DFT results

r2SCAN+rVV10 run on Sr3Cl2F4 (Amm2) finished: average volume per atom = 17.7 A^3/atom
r²SCAN run on AlNi2Si (P6_3/mmc) finished: average volume per atom = 12.0 A^3/atom
r2SCAN+rVV10 run on Mg2Sc2SbN5 (P-1) finished: average volume per atom = 10.9 A^3/atom
r²SCAN run on AlMg8Sc3 (P-3m1) finished: average volume per atom = 22.3 A^3/atom
HSE06 run on HfZnP2 (P3m1) finished: average volume per atom = 19.7 A^3/atom
r2SCAN+rVV10 run on Li2S16Si4V7 (Pm) finished: average volume per atom = 17.9 A^3/atom
r²SCAN run on BaCa2FH5 (P-62m) finished: average volume per atom = 14.4 A^3/atom
r²SCAN run on MgO6Sr3Zr (R-3c) finished: average volume per atom = 14.6 A^3/atom
r²SCAN run on Ge3HfO8 (P2/c) finished: average volume per atom = 9.7 A^3/atom
r²SCAN run on Ba6CsO21Zr7 (R-3) finished: average volume per atom = 15.0 A^3/atom
r²SCAN run on NaY7C4 (P-6m2) finished: average volume per atom = 23.6 A^3/atom
r²SCAN run on In2Te9Zn7 (P3m1) finished: average volume per atom = 29.3 A^3/atom
r2SCAN+U+rVV10 run on Ca4HfO6 (R-3c), no spin finished: average volume per atom = 13.5 A^3/atom
r2SCAN+rVV10 run on PTe2Zr2 (R-3m) finished: average volume per atom = 25.2 A^3/atom
r2SCAN+rVV10 run on Ag4Al5PS8 (I-4m2), without spin polarization finished: average volume per atom = 20.9 A^3/atom
r²SCAN run on SrZn5 (P6/mmm) finished: average volume per atom = 18.2 A^3/atom [experimental value: SrZn5 (Pnma): volume = 19.59 Å³/atom (diffraction)]
r²SCAN run on As2CoFeTaTi (P2_1/m) finished: average volume per atom = 13.9 A^3/atom
r2SCANh run on AgBe7S16TlZn7 (Cm) finished: average volume per atom = 17.9 A^3/atom
r2SCAN+rVV10 run on GaHg2KS4 (I222) finished: average volume per atom = 25.3 A^3/atom
HSE06 run on Cu2O3Si (Immm), without spin polarization finished: average volume per atom = 25.1 A^3/atom
r²SCAN run on O5Sc2Ti (P1) finished: average volume per atom = 12.5 A^3/atom
r2SCAN+rVV10 run on As2CaGa2 (R-3m) finished: average volume per atom = 22.6 A^3/atom
r²SCAN run on Al2Fe4TiW (I4_1/amd) finished: average volume per atom = 12.1 A^3/atom
r2SCAN+U run on GdO5SiTi (P-1) finished: average volume per atom = 11.8 A^3/atom